Simulation summary

## NiV₂S₆ in No. 12
PBEsol+DMFT results
theoretical band gap: 0.00 eV

## NbS in No. 187, +2% biaxial strain in the (10-10) plane
GGA-PBEsol results
density of states within about 0.2 eV of the Fermi level: 0.622 states/eV per atom
mean Fermi velocity: 5.768 10⁵ m/s
energy relative to the unstrained cell: 13.99 meV/atom
mean in-plane stress, positive in tension: 7.205 GPa

## TaRu2In in Fm-3m, +2.25% shear strain between [110] and [001]
LDA results
remark: doubtful: the average over energy may be far from the value at the Fermi level itself, and can even change the other way
density of states within about 0.2 eV of the Fermi level: 0.145 states/eV per atom

## LaTiO₃ in No. 74, on the lattice of LaGaO3
GGA-PBEsol results
mean distance to the nearest neighbour: 2.056 Å
mean distance from the Ti site to its 6 nearest neighbours: 1.966 Å

## CoPt₂Pd₅ in No. 139, spins alternating (110) planes
r²SCAN results
largest spin moment on one atom: 2.393 μB

## thortveitite-type In₂Si₂O₇, +1.6% uniaxial strain along [001], other dimensions held
HSE06+BSE results
refractive index at 589 nm with excitons: 1.898

## MgPb₄S₂Se₃ in No. 160
MGGAC results
electron effective mass: 1.05 electron masses

## In₃BN₂P₂ in No. 156
HSE06 results
theoretical band gap: 0.00 eV

## LaAg₅Se₄ in No. 12, +0.8% biaxial strain in the (100) plane
MACE-MPA-0 (machine-learned potential) results
energy relative to the unstrained cell: 0.488 meV/atom
mean in-plane stress, positive in tension: 0.393 GPa

## RuNiAl₂ in No. 123
PET-OMat-S (machine-learned potential) results
lowest optical phonon at the zone centre (negative if imaginary): 177.7 cm⁻¹

## Au₄InSb₃ in No. 65
GGA-PBEsol results
lowest optical phonon at the zone centre (negative if imaginary): 30.02 cm⁻¹

## Mn₃AuN in No. 115
PBEsol+DMFT results
largest lasting moment of a d shell in the paramagnet: 3.593 μB
largest instantaneous moment of a d shell: 3.749 μB

## C₄H₄As₈ in No. 14, at 4 GPa
r²SCAN+D3(BJ) results
volume: 15.0 Å³ per atom

## MgHfN₂ in No. 156, -1.5% biaxial strain in the (11-20) plane, other dimensions held
HSE06 results
mean distance to the nearest neighbour: 2.044 Å
shortest distance from Mg to its first shell of neighbours: 1.980 Å
longest distance from Mg to its first shell of neighbours: 2.133 Å

## SrCuBi in No. 129
r²SCAN results
formation energy: -0.57 eV per atom

## Na₂MnSnO₄ in No. 10, spins alternating (001) planes
r²SCAN results
lattice constant a: 5.536 Å
lattice constant b: 3.175 Å
lattice constant c: 5.689 Å
density: 4.981 g/cm³
mean distance to the nearest neighbour: 2.175 Å

## SnReS4 in C2/m, at 6 GPa
rVV10 results
magnetic moment: 0.00 μB per atom

## GdAlH₆ in No. 166
GGA-PBEsol results
density: 4.729 g/cm³
mean distance to the nearest neighbour: 1.794 Å
lattice constant a: 6.213 Å
lattice constant c: 5.996 Å
mean distance from the Gd site to its 12 nearest neighbours: 2.285 Å

## Nb in No. 223
PBEsol+SOC results
density of states within about 0.2 eV of the Fermi level: 1.427 states/eV per atom

## ordered Ga₀.₈Al₀.₂As in No. 82, +0.5% biaxial strain in the (001) plane
GGA-PBEsol results
volume: 23.1 Å³ per atom

## Hg3MgS4 in Amm2, +2.4% shear strain between [001] and [010]
HSE06 results
theoretical band gap: 1.12 eV

## VMoCo₈ in No. 83
r²SCAN+rVV10 results
remark: doubtful
volume: 11.4 Å³ per atom

## PbZrO₃ in No. 55, +3% biaxial strain in the (001) plane
optPBE-vdW results
hole mass (harmonic mean over directions): 0.734 m_e

## Sc₅Mn₄Pd in No. 123
GGA-PBEsol results
density of states within about 0.2 eV of the Fermi level: 1.259 states/eV per atom
spin polarisation near the Fermi level: -71.60 %
largest spin moment on one atom: 2.286 μB

## NaCl-type GaTe, -0.75% uniaxial strain along [001]
vdW-DF-cx results
volume: 25.6 Å³ per atom
experiment: unstrained GaTe (C2/m): volume = 29.94 Å³/atom (diffraction)

## Kr in No. 225, +2% biaxial strain in the (111) plane
rVV10 results
volume: 43.4 Å³ per atom

## Ti₂Se in No. 194
r²SCAN results
bulk modulus: 118 GPa

## Ir₃Cd₇ in No. 229, -1.5% biaxial strain in the (111) plane, other dimensions held
GGA-PBEsol results
density of states within about 0.4 eV of the Fermi level: 0.497 states/eV per atom
energy relative to the unstrained cell: 5.979 meV/atom
mean in-plane stress, positive in tension: -3.196 GPa

## YVO₃ in No. 221
r²SCAN results
remark: doubtful
magnetic moment: 0.40 μB per atom

## antiperovskite Mn₄N in No. 221
r²SCAN+rVV10 results
formation energy: -0.25 eV per atom
experiment: formation enthalpy = -30.5 kcal/mol (ε, 298 K)

## TaPtSi in No. 216
GGA-PBEsol results
volume: 17.5 Å³ per atom

## Ca₂ZrO₄ in No. 139
r²SCAN results
formation energy: -3.37 eV per atom